Simulation summary

- BaSrRu2O6 (Amm2), -2.4% biaxial strain in the (001) plane: GGA-PBEsol theoretical band gap 0.0 eV
- Na2PdC2 (P-3m1), +1.2% biaxial strain in the (0001) plane: GGA-PBEsol theoretical band gap 0.7 eV; vs experimental value: unstrained Na2PdC2 (P-3m1): smallest direct gap 2.09 eV (powder, diffuse reflectance)